Calculated properties

crystal	space group	system	method	result	expt.
monoclinic Cu10Al10Te3S17	Pm, No. 6	-	SCAN	average volume per atom 19.4 Å³ per atom	-
hexagonal AlTa3N4	P63/mmc, No. 194	-	r2SCAN	average volume per atom 10.1 Å³ per atom	-
triclinic Na4TeO5	P-1, No. 2	(010)-oriented surface	r2SCAN	γ_surf 0.70 J/m^2	-
rhombohedral SbB3O6	R3, No. 146	-	r2SCAN	ΔHf -2.27 eV atom⁻¹	-
orthorhombic Zr3Si4SbSe	Amm2, No. 38	-	r2SCAN	average volume per atom 18.5 Å³ per atom	-
Ba2CdZrO5	Ima2	-	HSE06	theoretical Eg^dir 3.56 eV	-
tetragonal BaZr4Tc2RuSn	P4/nmm, No. 129	-	r2SCAN	ΔHf -0.55 eV atom⁻¹	-
NiAl3	C2/m	(111) surface, no spin	r2SCAN	γ_surf 1.27 J/m^2	-
rhombohedral MgHfAs2	R-3m, No. 166	-	r2SCAN	ΔHf -0.94 eV atom⁻¹	-
orthorhombic SrTeO4	Pbcn, No. 60	-	r2SCAN+rVV10	average volume per atom 15.2 Å³ per atom	volume 15.40 Å³/atom (295 K, diffraction)
tetragonal BaSrCa4Ru8Si8	P4mm, No. 99	-	r2SCAN	ΔHf -0.72 eV atom⁻¹	-
hexagonal Bi2Ge2Te5	P-3m1, No. 164	(0001)-oriented surface	r2SCAN+rVV10	γ_surf 0.15 J/m^2	-
tetragonal Zr3Se2	I4/mmm, No. 139	-	r2SCAN+rVV10	average volume per atom 21.6 Å³ per atom	-
Cs2PtGe3	P-62m	-	r2SCAN+rVV10	ΔHf -0.30 eV atom⁻¹	-
monoclinic Mg2CdZn2S5	Pm, No. 6	-	r2SCAN	ΔHf -1.20 eV atom⁻¹	-
SnGe4Si3	P-43m	-	the study of doping limits (r2SCAN, against HSE06's band edges)	VBM-referenced Fermi energy at the hole-doping limit -1.55 eV; n-type doping limit (E_CBM − EF) -0.69 eV	-